Within PBEsol, lead diselenide [Pa-3] (biaxially strained by +2.4% in the (111) plane, cell otherwise fixed) is found to have a calculated smallest direct gap of 0.531 eV.
TiHf3CN3 [I4mm] was studied in PET-OMat-S (machine-learned potential), where its bulk modulus equals 247 GPa.
Within HSE06, In2MgSeSTe2 [P1] is found to have a calculated smallest direct gap of 1.918 eV.
Sn2Si4GeC [Cmm2] was studied in PET-MAD-S 1.6 (machine-learned potential), where its formation energy equals 0.33 eV/atom.
Within PBE0, indium orthoniobate [Cmcm] is found to have a calculated band gap of 5.64 eV.
InGaK2O4 [P2/m] was studied in r2SCAN, where its mean distance from the Ga site to its 6 nearest neighbours equals 2.077 Å.
Co3HfB [Pm-3m] was studied in AM05, where its density of states within about 0.2 eV of the Fermi level equals 0.290 states/eV per atom.
SnGe5 [P3m1] was studied in r2SCAN, where its volume equals 24.9 Å³/atom.
MgPdZn2 [I4/mmm] was studied in HSE06, where its elastic constant C13 equals 64.47 GPa, its elastic constant C33 equals 150.4 GPa, its elastic constant C44 equals 71.21 GPa and its Poisson's ratio (Hill average) equals 0.321.
Within PET-OMat-S (machine-learned potential), monoclinic NiP2 [C2/c] is found to have a lowest optical phonon at the zone centre (negative if imaginary) of 115.2 cm⁻¹, a mean lattice thermal conductivity at 300 K of 30.44 W/(m K) and a mean lattice thermal conductivity at 300 K with a single isotope of each element of 31.47 W/(m K).
wurtzite cadmium(II) sulfide (+1% [0001] uniaxial strain) was studied in PET-OMAD-S (machine-learned potential), where its energy relative to the unstrained cell equals 0.475 meV/atom and its uniaxial stress, positive in tension equals 0.643 GPa.
PbSn2SiO8 [C2/m] was studied in r2SCAN, where its formation energy equals -1.84 eV/atom.
Within PET-MAD-S 1.6 (machine-learned potential), magnesium hexafluorostannate [R-3] is found to have a formation energy of -3.19 eV/atom.
SbInS3 [R3c] was studied in PBEsol, where its static dielectric constant equals 35.6.
Within MACE-MPA-0 (machine-learned potential), Al2CuIr [P63mc] (remark: without LO-TO splitting) is found to have a highest zone-center phonon of 368 cm-1.
CoIn [Pm-3m] was studied in r2SCAN+SOC, where its density of states within about 0.2 eV of the Fermi level equals 0.616 states/eV per atom, its largest spin moment on one atom equals 0.923 μB and its largest orbital moment on one atom, in size equals 0.039 μB.
Within WC, Pb3CdS3Se [R3m] (in the unit cell of CdHg3S3Se) (remark: doubtful: a control may not isolate what it is meant to, or may not be quite as described) is found to have a calculated smallest direct gap of 0.709 eV.
SnW2Se5Te [Cm] was studied in optPBE-vdW, where its formation energy equals -0.24 eV/atom.
AlCsSeS [Ama2] was studied in HSE06 (remark: doubtful: it includes the strain energy of another functional's geometry), where its energy of mixing from CsAlS2 and CsAlSe2 in the Ama2 structure equals -6.022 meV/atom.
TcBa2H7 [Cm] was studied in PBEsol+DMFT, where its largest lasting moment of a d shell in the paramagnet equals 0.000 μB and its largest instantaneous moment of a d shell equals 1.436 μB.
CdAgCa2 [Fm-3m] was studied in rev-vdW-DF2 (remark: without LO-TO splitting), where its highest zone-center phonon equals 187 cm-1.
Within rVV10, hydrogen bromide phase III [Cmc21] (at p = 0.5 GPa) is found to have a volume of 20.4 Å³/atom. As measured, HBr (Cmc21) at ambient pressure has a volume of 23.36 Å³/atom (diffraction).
Within PBEsol, Rb2CaCl2Br2 [I4/mmm] is found to have an electron effective mass of 0.38 m_e.
MgPt2CaSr [Imm2] (in the unit cell of SrCaPt2Ga) was studied in PBEsol (remark: without LO-TO splitting), where its highest zone-center phonon equals 346 cm-1.
LaZrCo2Pb2 [P-3m1] was studied in PBEsol, where its volume equals 21.2 Å³/atom.
MgLiRbSe2 [I-4m2] was studied in PBEsol, where its hole mass (harmonic mean over directions) equals 1.035 m_e, its shear modulus (Hill average) equals 13.78 GPa, its Young's modulus (Hill average) equals 34.70 GPa, its elastic constant C11 equals 57.70 GPa and its elastic constant C12 equals 8.71 GPa.
BeAg2GeO4 [I-4] was studied in PBEsol, where its electron effective mass equals 0.28 m_e.
Within r2SCAN+SOC, PbZn4Te3Se2 [C2/m] is found to have a density of states within about 0.2 eV of the Fermi level of 0.113 states/eV per atom.
VW3N4 [P3m1] was studied in PBEsol, where its volume equals 11.3 Å³/atom.
stannite ZnCu2SiTe4 (at p = 6 GPa) was studied in PET-OMat-S (machine-learned potential), where its volume equals 24.8 Å³/atom.
Within WC, Sc6Se5S [P-62m] is found to have a density of states within about 0.4 eV of the Fermi level of 0.697 states/eV per atom.
Within LDA+U, MnPbBr2I2 [C2/m] is found to have a volume of 32.3 Å³/atom.